Calculated properties

CaIrO3-type Fe2O3, (010)-plane biaxial strain: -1.2% / DFT (PBEsol) / net spin moment: 1.19 μB/atom [measured: unstrained Fe2O3 (maghemite): saturation moment per atom = 0.476 μB (powder)]
C9H7As3 (space group P-1, No. 2), P = 2 GPa / r²SCAN+D3(BJ) (remark: without LO-TO splitting) / ω_max(Γ): 3219 cm-1
Hf2Cu2AlSiAs2 (space group P-4m2, No. 115) / r2SCAN meta-GGA / bulk modulus: 129 GPa
Ir2Sn2SeS (space group Pc, No. 7), (010)-plane biaxial strain: -1.2% / HSE06 hybrid DFT / longest center-to-vertex distance in the S coordination polyhedron: 2.636 Å / strain along the (010) plane normal: 0.669 %
ZrTa2C3 (space group I4/mmm), -2.4% uniaxial strain along [100] / SevenNet-0 (machine-learned potential) / volume: 11.7 Å³/atom
Cs3Ag2I (space group P4/mmm, No. 123) / r2SCAN meta-GGA / calculated density: 4.455 g cm⁻³ / average nearest-neighbour interatomic distance: 3.894 Å / lattice parameter a: 4.523 Å / unit-cell parameter c: 13.51 Å / average of the 14 shortest interatomic distances from the Ag site: 4.152 Å
Pt7Ni4 (space group P-1, No. 2), (010)-plane biaxial strain: -2% / DFT (PBEsol) / longest center-to-vertex distance in the Pt coordination polyhedron: 2.809 Å / strain along the (010) plane normal: 2.280 %
NbW4Mo5 (space group P4/mmm) / DFT (PBEsol) (remark: doubtful: the k-mesh, or the interpolation on it, may be too coarse) / mean density of states in a window of roughly ±0.2 eV centred on EF: 0.603 states/eV per atom
BaMnAs2 (space group I4/mmm), at 1.5 GPa / HSE06 hybrid DFT / net spin moment: 0.00 μB/atom
CaAt2 (space group P-3m1, No. 164), +3% (0001) biaxial strain, out-of-plane dimension fixed / r²SCAN+rVV10 / me*: 0.22 m_e
Sb4SeS (space group P-3m1, No. 164) / r²SCAN+rVV10 / volume: 27.5 Å³/atom
TiMnPtIn (space group F-43m, No. 216) / PET-OMat-S (machine-learned potential) (remark: without LO-TO splitting) / ω_max(Γ): 209 cm-1
Zr3NbAl2C2 (space group P3m1), +2% biaxial strain in the (0001) plane / DFT (PBEsol) / mean density of states in a window of roughly ±0.2 eV centred on EF: 0.374 states/eV per atom / strain energy per atom: 10.44 meV/atom / mean in-plane normal stress in the tension-positive convention: 5.090 GPa
Ti5RuFe4 (space group P4/mmm, No. 123) / SevenNet-0 (machine-learned potential) / volume: 13.2 Å³/atom
CmS2 (space group P21/m), +0.8% uniaxial strain along [001] / DFT (PBEsol) / d_max (Cm to first-shell neighbours): 2.906 Å / average transverse strain: -0.153 %
TiPt2Al (space group P4/mmm, No. 123), (001)-plane biaxial strain: -1% / HSE06 hybrid DFT / volume: 14.5 Å³/atom
AgZn5 (space group F-43m, No. 216) / DFT (PBEsol) / bulk modulus: 100 GPa
C2N2S (space group Cmce, No. 64) / DFT-LDA / volume: 17.4 Å³/atom [measured: C2N2S (Pbca): volume = 18.88 Å³/atom (diffraction)]
Y5Mn3Sb8 (space group R-3m, No. 166) / DFT (PBEsol) / net spin moment: 0.69 μB/atom
Zn2SbTi3O8 (space group R-3m, No. 166), (10-10)-plane biaxial strain: -1% / r2SCAN meta-GGA / volume: 11.4 Å³/atom
ε-Ag3Sn (space group Pmmn), +1.5% shear strain between [010] and [001] / r²SCAN+D3(BJ)-ATM / calculated electronic band gap: 0.00 eV [measured: unstrained Ag3Sn (Pmmn): band gap = 0 eV (a metal, no gap)]
C6H6N2O2Te (space group P-1, No. 2), +2% (001) biaxial strain, out-of-plane dimension fixed / DD-r²SCANH / calculated electronic band gap: 4.33 eV
C6ClI2N3O6 (space group C2, No. 5) / HSE06+D3(BJ) / calculated Eg^dir: 3.147 eV
HfZrTi2Mn2Ru2 (space group P-4m2, No. 115) / rVV10 / mean density of states in a window of roughly ±0.2 eV centred on EF: 0.806 states/eV per atom / maximum spin magnetic moment on a single atom: 0.358 μ_B
Be2Si2P3Sb (space group C2, No. 5) / DFT (PBEsol) / wavenumber of the lowest-lying optical phonon at the Brillouin zone centre (negative if imaginary): 128.0 cm-1
ScCr4C4 (space group I4/m), +1% uniaxial strain along [110] / vdW-DF-cx / mean density of states in a window of roughly ±0.2 eV centred on EF: 0.768 states/eV per atom
BaSiP2O8 (space group C2/m, No. 12) / SevenNet-0 (machine-learned potential) / heat of formation: -2.64 eV/atom
Ir2Co3PtAl2 (space group Pmmm, No. 47) / DFT (PBEsol) / heat of formation: -0.32 eV/atom
CoCu7 (space group Fm-3m, No. 225) / MS1 (remark: not the ground state; doubtful) / volume: 11.4 Å³/atom
InBi2 (space group P6/mmm, No. 191), +0.8% strain applied along the [1-100] axis / rev-vdW-DF2 (remark: doubtful) / average electron speed at the Fermi level: 10.17 10⁵ m/s
In2Al4As5Bi (space group P3m1, No. 156) / HSE06 hybrid DFT / calculated Eg^dir: 0.492 eV
CoCuSn (space group I4mm, No. 107), P = 8 GPa / r²SCAN+rVV10 / calculated electronic band gap: 0.00 eV